At the GGA-PBEsol level, a neutral Ge vacancy (site 1 of 2) in Si3CGe2 [P3m1] (24-atom cell, from the pure elements) (remark: doubtful) shows a ΔE_f of 1.66 eV.

At the r²SCAN level, alpha-VIr [Cmmm] shows a V/N of 13.6 Å^3/atom. In experiments on it, the volume is 13.67 Å³/atom (diffraction).